| compound | symmetry | functional | result | observed |
|---|---|---|---|---|
| NaGdS$_{2}$ | R-3m | PBE | computed direct band gap 2.02 eV | NaGdS2 (R-3m): band gap 3.76 eV (doped, band edge in photoluminescence excitation) |
| LuZrNi$_{2}$H$_{6}$ | Amm2 | r²SCAN | net spin moment 0.00 μB per atom | - |